| crystal | space group | system | lab value | method | remark | result |
|---|---|---|---|---|---|---|
| YInSiMoS8 | I-4m2 | - | - | PBEsol | - | enthalpy of formation -0.7 eV atom⁻¹ |
| ordered PbSe0.5Te0.5 | P4/mmm | - | PbSe0.5Te0.5 (alloy, Fm-3m): band gap 0.3 eV (300 K, optical gap) | PW91 | doubtful: so small a gap may close between the k-points | theoretical band gap 0.0 eV |
| LuYNi4Si4 | C2/m | (001) in-plane biaxial strain of +1.5% | - | PBEsol | - | a-axis lattice constant 10.33 Å; unit-cell parameter b 3.964 Å; lattice parameter c 7.751 Å; mass per unit volume 6.945 g/cm³; mean nearest-neighbour distance 2.416 Å; shortest Si–X distance (X in the first shell) 2.255 Å |
| Sc2H3P3O9 | P63/m | - | - | r2SCAN+D3(BJ)-ATM | - | lowest optical-branch frequency at the BZ center (negative for an imaginary mode) 68.78 cm-1 |
| CuO | P63mc | - | CuO (tenorite, C2/c): density 6.509 g/cm³ (X-ray) | PBEsol | - | mass per unit volume 5.995 g/cm³; mean nearest-neighbour distance 1.898 Å; a-axis lattice constant 3.084 Å; lattice parameter c 5.350 Å; ⟨d⟩ from the Cu site to its 4 NNs 1.931 Å |
| HfPtS4 | P2/m | - | - | LDA | doubtful: it includes the strain energy of another functional's geometry | enthalpy of formation -1.0 eV atom⁻¹ |
| W2N | I41/amd | - | - | r2SCAN | - | density of electronic states g(E) within roughly 0.2 eV on either side of the Fermi level 0.531 states/eV per atom |
| WMo3S4Te4 | Pm | +1.5% biaxial strain in the (001) plane | - | rev-vdW-DF2 | - | first-shell Mo bond distance (max.) 2.744 Å; lattice strain Δd/d0 of the (001) planes -0.699 % |
| ordered InP0.5As0.5 | P-4m2 | +1% uniaxial strain parallel to [001] | - | HSE06 | - | theoretical band gap 0.7 eV |
| NbTi | Pm-3m | - | - | MACE-MPA-0 (machine-learned potential) | - | enthalpy of formation 0.1 eV atom⁻¹ |
| GaB3N2As2 | Pmm2 | - | - | rVV10 | - | lowest optical-branch frequency at the BZ center (negative for an imaginary mode) -256.6 cm-1 |
| CdSbS2Br | C2/m | +3% uniaxial strain parallel to [100] | unstrained CdSbS2Br (C2/m): volume 24.56 Å³/atom (293 K, diffraction) | PET-MAD-S 1.6 (machine-learned potential) | - | volume 26 Å^3/atom |
| Sr2RuSnO6 | I4/m | -0.75% uniaxial strain along [110] | - | MACE-MPA-0 (machine-learned potential) | not the ground state | volume 13 Å^3/atom |
| β-YDS | C2/m | - | - | HSE06@PBE | - | theoretical band gap 6.7 eV |
| Sn2GeSi | Pmm2 | -1% biaxial strain in the (001) plane | - | GFN1-xTB (tight binding) | without LO-TO splitting | highest phonon wavenumber at q = 0 (without LO–TO splitting) 348 cm-1 |
| InGaAlP3 | Cm | (100) in-plane biaxial strain of +1.6% | - | r2SCAN | - | first-shell P bond distance (max.) 2.567 Å; lattice strain Δd/d0 of the (100) planes -0.891 % |
| HfSnS3Se | P3m1 | - | - | optB86b-vdW | doubtful: it includes the strain energy of another functional's geometry | enthalpy of formation -1.1 eV atom⁻¹ |
| Ba2FeNbO6 | P4/mmm | - | - | PBE+U | not the ground state | net magnetization 0.5 Bohr magnetons per atom |
| Hf2NbCN2 | Immm | - | - | revPBE | - | theoretical band gap 0.0 eV |
| defect chalcopyrite CdGa2Se4 | I-4 | - | electron mass 0.14 m_e (single crystal, 13 K, analysis of measured exciton spectra) | LDA | - | conduction-band effective mass 0.12 mₑ |
| TiSn2S4Se2 | P3m1 | - | - | LDA | doubtful: it includes the strain energy of another functional's geometry | enthalpy of formation -0.7 eV atom⁻¹ |
| GaAlNSb | P-6m2 | - | - | SevenNet-0 (machine-learned potential) | without LO-TO splitting | highest phonon wavenumber at q = 0 (without LO–TO splitting) 303 cm-1 |
| ScBP2 | Amm2 | using the ScBAs2 cell parameters | - | TPSS | - | theoretical band gap 0.0 eV |
| lonsdaleite elemental silicon | - | (10-10) in-plane biaxial strain of +1% | unstrained Si (4-layer polytype, P63/mmc): highest zone-centre phonon 516 cm⁻¹ (powder, Raman at room temperature) | PBEsol | without LO-TO splitting | highest phonon wavenumber at q = 0 (without LO–TO splitting) 499 cm-1 |
| HfZrSi2O8 | I-4m2 | - | - | HSE06 | - | theoretical minimum direct energy gap 6.828 eV |
| φ-AgIn2 | - | (100) in-plane biaxial strain of +2.4% | unstrained AgIn2 (C16, I4/mcm): band gap 0 eV (a metal, no gap) | PBE | - | theoretical band gap 0.0 eV |
| In2HfZrSi2 | P-3m1 | - | - | PBE | - | density of electronic states g(E) within roughly 0.2 eV on either side of the Fermi level 0.743 states/eV per atom |
| InAlN2 | P3m1 | +3% uniaxial strain along [0001] | - | PBE | - | strain energy per atom 9.948 meV atom⁻¹; σ_uniaxial (tensile > 0) 8.288 GPa |
| chalcopyrite magnesium silicon diphosphide | - | (001) biaxial strain, ε∥ = +3%, ε⊥ = 0 | - | PBE | - | conduction-band effective mass 0.37 mₑ |
| fluorite-type cobalt disilicide | Fm-3m | - | - | rSCAN | - | density of electronic states g(E) within roughly 0.2 eV on either side of the Fermi level 0.320 states/eV per atom; avg. Fermi velocity vF 7.970 10⁵ m/s |
| Ti2CSe2 | I4/mmm | - | - | rVV10 | - | theoretical band gap 0.0 eV |
| enargite Cu3AsS4 | - | (001) in-plane biaxial strain of +0.5% | unstrained Cu3AsS4 (Pmn21): volume 18.27 Å³/atom (diffraction) | PET-OMat-S (machine-learned potential) | - | volume 19 Å^3/atom |